DFT results

formula & symmetry & system & functional & volume per atom [Å³/atom] & measured \\
\hline
ordered Sn3.5Si2.5C & R3m & - & PET-OMAD-S (machine-learned potential) & 23.4 & - \\
PbHfSe3 & Amm2 & - & MACE-MPA-0 (machine-learned potential) & 29.1 & - \\
C4H6AuF6N2P & Pa-3 & [110] axis strained uniaxially by -2% & rVV10 & 11.4 & unstrained C4H6AuF6N2P (Pa-3): volume 11.80 Å³/atom (90 K, diffraction) \\
ZnSn2O3 & P4mm & - & r²SCAN+D3(BJ) & 16.9 & - \\
C6H6Te6 & P21/c & - & r²SCAN+D3(BJ) & 18.7 & - \\
V2WSiGe5 & P1 & - & PBEsol & 14.2 & - \\
Ti4RuFe3 & I4/mmm & -0.75% equibiaxial strain in (001) & r2SCAN & 13.0 & - \\
BaPbZr2O6 & Pmm2 & - & PBEsol & 14.6 & - \\